hexagonal-diamond Ge (P63/mmc), -1.5% uniaxial strain along [11-20] by Tersoff (force field) (remark: without LO-TO splitting) → maximum zone-center phonon frequency (no LO-TO splitting) 339 cm-1 [experimental value: unstrained Ge (4-layer polytype, P63/mmc): highest zone-centre phonon = 299 cm⁻¹ (powder, Raman)]
HfZrO4 (hafnium zirconate), ultrathin sheet, -1% uniaxial strain in its plane, at right angles to a shortest lattice vector by PET-MAD-S 1.6 (machine-learned potential) (remark: without LO-TO splitting) → maximum zone-center phonon frequency (no LO-TO splitting) 661 cm-1
CoNiSi4 (P4/mmm), -1.5% biaxial strain in the (001) plane by SevenNet-0 (machine-learned potential) (remark: without LO-TO splitting) → maximum zone-center phonon frequency (no LO-TO splitting) 358 cm-1
hexagonal HfZr intermetallic (P-6m2) by LDA (remark: without LO-TO splitting) → maximum zone-center phonon frequency (no LO-TO splitting) 142 cm-1
rhombohedral SrAl2TiO6 (strontium aluminum titanium oxide) (R32) by SevenNet-0+D3(BJ) (machine-learned potential) (remark: without LO-TO splitting) → maximum zone-center phonon frequency (no LO-TO splitting) 849 cm-1
cubic Cd2V2O7 (cadmium pyrovanadate) (Fd-3m) by PET-OMat-S+D3(BJ) (machine-learned potential) (remark: without LO-TO splitting) → maximum zone-center phonon frequency (no LO-TO splitting) 802 cm-1
trigonal tellurium by PET-OMat-S+D3(BJ) (machine-learned potential) (remark: without LO-TO splitting) → maximum zone-center phonon frequency (no LO-TO splitting) 135 cm-1 [experimental value: highest zone-centre phonon = 142 cm⁻¹ (crystalline tellurium, Raman scattering)]
tetragonal Ga4P3As (P-4m2) by r²SCAN (remark: without LO-TO splitting) → maximum zone-center phonon frequency (no LO-TO splitting) 382 cm-1